Calculations on Rb2NiBrCl2I [Amm2] with r²SCAN yield an average volume per atom of 35.2 Å³/atom.
With PBEsol, we obtain for AgCuAuI2Br2 [Aem2] an average volume per atom of 29.5 Å³/atom.
With PBEsol, we obtain for NbWMo [P3m1] (pressure: 16 GPa) an average volume per atom of 15.2 Å³/atom.
Calculations on CuFeBi [P4/nmm] (+1.6% axial strain in the [001] direction) with PET-OMat-S (machine-learned potential) yield an average volume per atom of 18.0 Å³/atom.
Calculations on Nb2MoWSe8 [Pm] (biaxially strained by +2% in the (001) plane) with GFN1-xTB (tight binding) (remark: doubtful: it relaxed to a cell whose proportions differ from the given one's by over 8%) yield an average volume per atom of 18.9 Å³/atom.
Calculations on Ca2IrRhZn4 [Amm2] with PBEsol yield an average volume per atom of 18.1 Å³/atom.
Calculations on MoAs2 [C2/m] (biaxially strained by +3.6% in the (001) plane) with PBEsol yield an average volume per atom of 17.4 Å³/atom. When unstrained MoAs2 (C2) is measured, the volume is 16.77 Å³/atom (diffraction).
With PBEsol, we obtain for Ag5Au2 [C2/m] (biaxially strained by +1% in the (100) plane) an average volume per atom of 16.8 Å³/atom.